Computed values

Compound; Space group; System; Theory; Result; experiment
W4Cr3ReSn4; Amm2, orthorhombic; -; r2SCAN; "density 12.37 g cm⁻³; mean nearest-neighbor separation 2.662 Å; a-axis length 4.404 Å; cell length b 4.404 Å; unit-cell edge length c 21.49 Å; average Cr-site bond length (13 nearest neighbors) 2.847 Å"; -
YNi3Al2; Cmmm; -; r2SCAN; "density 6.001 g cm⁻³; mean nearest-neighbor separation 2.537 Å; a-axis length 5.145 Å; cell length b 8.520 Å; unit-cell edge length c 4.027 Å; first-shell ⟨d⟩ at the Ni site 2.641 Å"; -
ordered CdS0.2Te0.8; Imm2, orthorhombic; -; PBEsol; "density 5.715 g cm⁻³; mean nearest-neighbor separation 2.697 Å; a-axis length 4.498 Å; cell length b 22.54 Å; unit-cell edge length c 6.331 Å; average Cd-site bond length (4 nearest neighbors) 2.757 Å"; -
Mo2CoAl3; R-3m, rhombohedral; -; r2SCAN; "density 6.726 g cm⁻³; mean nearest-neighbor separation 2.474 Å; a-axis length 5.012 Å; unit-cell edge length c 11.30 Å; average Mo-site bond length (16 nearest neighbors) 2.894 Å"; -
ordered Ga0.5Al0.5Bi; P6_3mc, hexagonal; -; r²SCAN+D3(BJ); "density 7.157 g cm⁻³; mean nearest-neighbor separation 2.748 Å; a-axis length 4.355 Å; unit-cell edge length c 14.54 Å; first-shell ⟨d⟩ at the Bi site 2.750 Å"; -
CoSn2Si2; C2/m; -; r2SCAN; "density 6.314 g cm⁻³; mean nearest-neighbor separation 2.427 Å; a-axis length 11.49 Å; cell length b 3.634 Å; unit-cell edge length c 9.704 Å; cell angle beta (conventional cell) 113.8 deg"; -
Ni2CrTaO6; R3, rhombohedral; -; r2SCAN; "density 7.259 g cm⁻³; mean nearest-neighbor separation 1.962 Å; a-axis length 5.044 Å; unit-cell edge length c 13.90 Å; average Cr-site bond length (6 nearest neighbors) 1.996 Å"; -
NiPSiO; Pmc21; -; PBEsol; "density 3.893 g cm⁻³; mean nearest-neighbor separation 1.911 Å; a-axis length 3.579 Å; cell length b 7.649 Å; unit-cell edge length c 4.168 Å; average Ni-site bond length (5 nearest neighbors) 2.321 Å"; -
ordered Hf0.5Zr0.5Pd3; P4/mmm, tetragonal; -; r2SCAN; "density 11.87 g cm⁻³; mean nearest-neighbor separation 2.815 Å; a-axis length 3.989 Å; unit-cell edge length c 15.96 Å; average Zr-site bond length (12 nearest neighbors) 2.826 Å"; -
Ti4Al2CN; P-31m, trigonal; -; r2SCAN; "density 4.184 g cm⁻³; mean nearest-neighbor separation 2.274 Å; a-axis length 5.238 Å; unit-cell edge length c 13.60 Å; average Ti-site bond length (3 nearest neighbors) 2.092 Å"; Ti2AlC0.5N0.5 (alloy, hexagonal, P63/mmc): density 4.2 g/cm³ (polycrystal, experimental density)
cubic caesium lead bromide; -; uniaxially strained by -1.5% along [001]; PBEsol; "density 4.826 g cm⁻³; mean nearest-neighbor separation 3.155 Å; shortest bond length from Cs to its first coordination sphere 4.121 Å; distance from cesium to the furthest atom in its first coordination sphere 4.155 Å; average transverse strain 0.171 %"; unstrained CsPbBr3 (orthorhombic, Pnma): density 4.86 g/cm³
Y4PdGa3; Imm2; -; r2SCAN; "density 5.910 g cm⁻³; mean nearest-neighbor separation 2.847 Å; a-axis length 3.951 Å; cell length b 4.363 Å; unit-cell edge length c 21.88 Å; average Pd-site bond length (9 nearest neighbors) 2.979 Å"; -
aluminum orthoarsenate; Cmcm, orthorhombic; -; HSE06; "density 4.351 g cm⁻³; mean nearest-neighbor separation 1.706 Å; a-axis length 5.304 Å; cell length b 7.909 Å; unit-cell edge length c 6.037 Å; average As-site bond length (4 nearest neighbors) 1.691 Å"; AlAsO4 (alarsite, P3121): density 3.32 g/cm³
VIr4Ge3; I4/mmm, tetragonal; -; PBEsol; "density 15.26 g cm⁻³; mean nearest-neighbor separation 2.635 Å; a-axis length 4.012 Å; unit-cell edge length c 14.03 Å; average Ir-site bond length (8 nearest neighbors) 2.665 Å"; -
Ti3Co2PdSi3; Cm, monoclinic; -; r2SCAN; "density 5.680 g cm⁻³; mean nearest-neighbor separation 2.372 Å; a-axis length 13.03 Å; cell length b 3.855 Å; unit-cell edge length c 5.353 Å; cell angle beta (conventional cell) 100.5 deg"; -
MgZn2Te3; Cm, monoclinic; -; HSE06; "density 4.876 g cm⁻³; mean nearest-neighbor separation 2.680 Å; a-axis length 7.648 Å; cell length b 13.26 Å; unit-cell edge length c 7.663 Å; cell angle beta (conventional cell) 109.4 deg"; -
Mg3CdAg2; P4/mmm; -; r2SCAN; "density 5.889 g cm⁻³; mean nearest-neighbor separation 2.877 Å; a-axis length 3.294 Å; unit-cell edge length c 10.42 Å; average Cd-site bond length (8 nearest neighbors) 3.025 Å"; -
Ti5MoRh4; P4/mmm, tetragonal; -; r2SCAN; "density 8.310 g cm⁻³; mean nearest-neighbor separation 2.659 Å; a-axis length 3.131 Å; unit-cell edge length c 15.22 Å; average Rh-site bond length (8 nearest neighbors) 2.691 Å"; -
TiNb2In; P4_2/mmc, tetragonal; -; r2SCAN; "density 7.838 g cm⁻³; mean nearest-neighbor separation 2.691 Å; a-axis length 5.243 Å; unit-cell edge length c 5.372 Å; average In-site bond length (12 nearest neighbors) 2.955 Å"; -
TiCoAl2; P4/mmm, tetragonal; -; r2SCAN; "density 4.908 g cm⁻³; mean nearest-neighbor separation 2.538 Å; a-axis length 2.811 Å; unit-cell edge length c 6.886 Å; average Co-site bond length (12 nearest neighbors) 2.568 Å"; -
rocksalt caesium fluoride; -; -; r2SCAN; "density 4.638 g cm⁻³; mean nearest-neighbor separation 3.007 Å; a-axis length 6.014 Å; average Cs-site bond length (6 nearest neighbors) 3.007 Å"; density 4.64 g/cm³ (single crystal), a = 6.01 Å (rock-salt, 298 K)
ReIr3; P6_3/mmc, hexagonal; -; PBEsol; "density 22.45 g cm⁻³; mean nearest-neighbor separation 2.687 Å; a-axis length 5.471 Å; unit-cell edge length c 4.353 Å; average Re-site bond length (12 nearest neighbors) 2.711 Å"; -
Ba3Sb2Si2; Immm; -; r2SCAN; "density 4.880 g cm⁻³; mean nearest-neighbor separation 2.985 Å; a-axis length 4.981 Å; cell length b 5.021 Å; unit-cell edge length c 19.37 Å; average Sb-site bond length (2 nearest neighbors) 2.830 Å"; -
AuAlSnSe4; I-4, tetragonal; -; HSE06; "density 5.822 g cm⁻³; mean nearest-neighbor separation 2.457 Å; a-axis length 5.822 Å; unit-cell edge length c 11.09 Å; average Au-site bond length (4 nearest neighbors) 2.621 Å"; -
rocksalt zirconium(IV) carbide; Fm-3m, cubic; -; r2SCAN; "density 6.550 g cm⁻³; mean nearest-neighbor separation 2.356 Å; a-axis length 4.713 Å; average Zr-site bond length (6 nearest neighbors) 2.356 Å"; density 6.7 g/cm³ (theoretical density), a = 4.689 Å (NaCl type)
La3Te4; I-43d, cubic; uniaxially strained by +2% along [110]; r2SCAN; "density 6.665 g cm⁻³; mean nearest-neighbor separation 3.269 Å; shortest bond length from Te to its first coordination sphere 3.259 Å; distance from tellurium to the furthest atom in its first coordination sphere 3.736 Å; average transverse strain -0.619 %"; -
Ta11Mn; Cmmm; -; r2SCAN; "density 16.20 g cm⁻³; mean nearest-neighbor separation 2.781 Å; a-axis length 4.627 Å; cell length b 13.82 Å; unit-cell edge length c 6.559 Å; average Mn-site bond length (8 nearest neighbors) 2.761 Å"; -
CeCu2Sn2; I4/mmm; -; PBEsol; "density 8.174 g cm⁻³; mean nearest-neighbor separation 2.711 Å; a-axis length 4.356 Å; unit-cell edge length c 10.80 Å; average Sn-site bond length (5 nearest neighbors) 2.590 Å"; -
Nb2WAl12; Cm, monoclinic; -; r2SCAN; "density 4.663 g cm⁻³; mean nearest-neighbor separation 2.645 Å; a-axis length 5.314 Å; cell length b 17.93 Å; unit-cell edge length c 5.263 Å; cell angle beta (conventional cell) 99.94 deg"; -
PbZnSe2; C2/m, monoclinic; -; r2SCAN; "density 7.305 g cm⁻³; mean nearest-neighbor separation 2.735 Å; a-axis length 13.31 Å; cell length b 4.007 Å; unit-cell edge length c 7.449 Å; cell angle beta (conventional cell) 99.82 deg"; -
BaLi4As2; R-3m, rhombohedral; -; HSE06; "density 3.656 g cm⁻³; mean nearest-neighbor separation 2.713 Å; a-axis length 4.455 Å; unit-cell edge length c 24.96 Å; average As-site bond length (7 nearest neighbors) 2.697 Å"; -
anti-Ruddlesden–Popper Ca4As2O; I4/mmm, tetragonal; -; PBEsol; "density 3.488 g cm⁻³; mean nearest-neighbor separation 2.551 Å; a-axis length 4.509 Å; unit-cell edge length c 15.28 Å; first-shell ⟨d⟩ at the Ca site 2.375 Å"; a = 4.537 Å